First-principles data

We ran PBEsol on GeSi$_{5}$C$_{6}$ [No. 156] and found that its density is 3.722 g/cm3, its mean distance to the closest neighbouring atom is 1.893 Å, its unit-cell edge length a is 3.104 Å, its cell parameter along the c axis is 15.25 Å and its average of the 4 shortest interatomic distances from the Ge site is 1.940 Å.
When unstrained BaCd2P2 (P-3m1) is measured, the band gap is 1.46 eV (powder, photoluminescence). We ran WC on BaCd$_{2}$P$_{2}$ [No. 164] (+0.5% biaxial strain parallel to (11$\bar{2}$0)) and found that its theoretical E$_{gap}$ is 0.47 eV.
We ran rev-vdW-DF2 on Mo$_{3}$VTe$_{8}$ [No. 187] (-1.5% biaxial strain parallel to (0001)) and found that its magnetic moment is 0.06 μB/atom.
We ran LDA on Ti4CdSnC2 [P-6m2] (-1.2% biaxial strain in the (0001) plane) and found that its (0001) out-of-plane strain is 0.633 %.
We ran LDA on InAg7Se4 [C2/m] and found that its volume per atom is 21.3 Å3/atom.
We ran PBEsol on Pb$_{2}$Zr$_{2}$Ni$_{3}$O$_{8}$ [No. 139] and found that its density is 7.243 g/cm3, its mean distance to the closest neighbouring atom is 2.027 Å, its unit-cell edge length a is 3.776 Å, its cell parameter along the c axis is 28.97 Å and its average of the 4 shortest interatomic distances from the Pb site is 2.275 Å.
We ran rev-vdW-DF2 on LaYAl$_{4}$ [No. 216] and found that its theoretical E$_{gap}$ is 0.00 eV.
We ran PET-OMat-S (machine-learned potential) on calcium ferrite [No. 141] (remark: doubtful: it relaxed to a cell whose proportions differ from the given one's by over 8%) and found that its lowest optical-branch frequency at the BZ center (negative for an imaginary mode) is 145.1 cm⁻¹.